DFT results

Calculations on TiIr7 (Fm-3m, cubic) with PBEsol+SOC yield a calculated band gap of 0.00 eV.
With hybrid DFT (HSE06), we obtain for CaNb2O6 (C2/m, monoclinic) a S-wave velocity of the polycrystalline material of 3.495 km/s and a Debye temperature from elastic constants of 483.7 K.
Calculations on HfNbSe3Te (P3m1) with hybrid DFT (HSE06) yield a calculated band gap of 0.00 eV.
With DFT (PBEsol), we obtain for ordered Cs0.25K0.75H (I4/mmm, tetragonal) (at 1.5 GPa) a total (electronic + ionic) dielectric constant of 9.9.
With DFT (PBEsol), we obtain for Mg4Rh2SnGe (P-6m2, hexagonal) a lowest optical-branch frequency at the BZ center (negative for an imaginary mode) of 78.48 cm⁻¹.
Calculations on NaZnAs (P4/nmm, tetragonal) with DFT (r2SCAN) yield a volume of 20.1 Å³/atom.
With DFT (PBEsol), we obtain for Nb4RuAlN2 (P-6m2) a bulk modulus K of 223 GPa.
Calculations on Zr3PdZn2 (P4/mmm) with DFT (PBEsol) yield a bulk resistivity × MFP, basal plane of 13.49 10⁻¹⁶ Ω m², an out-of-plane (c-axis) ρλ product of 12.28 10⁻¹⁶ Ω m² and a ν_VRH of 0.395.
Calculations on wurtzite BeO (P63mc, hexagonal) (+0.75% biaxial strain in the (11-20) plane) with DFT (PBEsol) yield a calculated Eg^dir of 7.480 eV. As measured, unstrained BeO (P63mc) has a band gap of 10.6 eV.
With hybrid DFT (HSE06), we obtain for Sc2InAl3N6 (Pm, monoclinic) a calculated band gap of 2.64 eV.
Calculations on SrNiAgZn (R3m, rhombohedral) with hybrid DFT (HSE06) yield an average DOS within approximately ±0.2 eV of the Fermi level of 0.392 states/eV per atom and an average Fermi velocity of 7.019 10⁵ m/s.
With WC, we obtain for Mg3Hf2TiIr3Al3 (Imm2, orthorhombic) (remark: doubtful: it includes the strain energy of another functional's geometry) an E_form of -0.63 eV atom⁻¹.
With hybrid DFT (HSE06), we obtain for ordered Al0.75Ga0.25N (Cm, monoclinic) a calculated band gap of 4.91 eV. Measurements on Al0.75Ga0.25N (alloy, wurtzite, P63mc) find a band gap of 5.25 eV (film, 300 K, deep-UV photoluminescence).
Calculations on Zr2N (I41/amd, tetragonal) (+3% biaxial strain in the (001) plane) with PET-OMat-S (machine-learned potential) yield an energy difference ΔE with respect to the unstrained lattice of 27.58 meV/atom and an avg. in-plane stress (+ = tension) of 8.233 GPa.
With PET-OMAD-S (machine-learned potential), we obtain for LaAu3B (Pm-3m, cubic) (remark: without LO-TO splitting) a highest optical phonon frequency at Γ of 276 cm⁻¹.
With DFT (PBEsol), we obtain for 2H-GaP (remark: doubtful) a total (electronic + ionic) dielectric constant of 12.3. In the lab, GaP (zincblende, F-43m) shows a static permittivity of 11.1 (300 K).